Simulation summary

rev-vdW-DF2 predicts that AgCl (P63/mmc) has a volume of 25.2 Å³ per atom. Experimentally, AgCl (Fm-3m) has a volume of 21.33 Å³/atom (diffraction).
r2SCAN+rVV10 predicts that KBa4C12H8 (P3m1) has a volume of 13.3 Å³ per atom.
HSE06 gives LiCu3BeSi2SeS6 (Cc) a volume of 17.9 Å³ per atom.
r2SCAN predicts that V5Al17 (I4/mmm) has a volume of 14.9 Å³ per atom.
r2SCAN+rVV10 predicts that Pd(SeO3)2 (P-3) has a volume of 12.9 Å³ per atom.
r2SCAN predicts that Sr12BiV7O32 (P1) has a volume of 14.4 Å³ per atom.
r2SCAN+rVV10 gives HgCd2TeSe2 (Cc) a volume of 30.5 Å³ per atom.
r2SCAN+rVV10 predicts that Pb14GdAgS16 (R-3m) has a volume of 25.8 Å³ per atom.
r2SCAN gives Cu6SbAs (I213) a volume of 14.6 Å³ per atom.
r2SCAN gives HfMnCo4 (F-43m) a volume of 12.8 Å³ per atom.
r2SCAN+U gives Cr8TiSn7As8O48 (C2) a volume of 10.3 Å³ per atom.
r2SCAN predicts that ErMgNi (P-62m) (without spin polarization) has a volume of 19.3 Å³ per atom.